InGaAlAs3, (11-20) film, about 8 Å thick (on the ordered crystal's own axes), with P for the outermost As by HSE06@PBE → calculated electronic band gap 1.74 eV
rocksalt SnSe [Fm-3m], (001) surface plane, 12.1 Å film by PBE → ionization potential (IP) 4.15 eV; vs experimental value: SnSe (orthorhombic (GeS-type, Pnma)): ionisation energy = 4.92 eV ((100) face, XPS secondary cut-off)